{"compound": "Sr2GaTaO6", "space_group": "I4/m", "method": "SevenNet-l3i5+D3(BJ) (machine-learned potential)", "volume [Å³/atom]": 12, "measured": "volume = 12.27 Å³/atom (298 K, diffraction)"}
{"compound": "K2WAgBr6", "space_group": "Fm-3m", "method": "PBEsol", "volume [Å³/atom]": 30}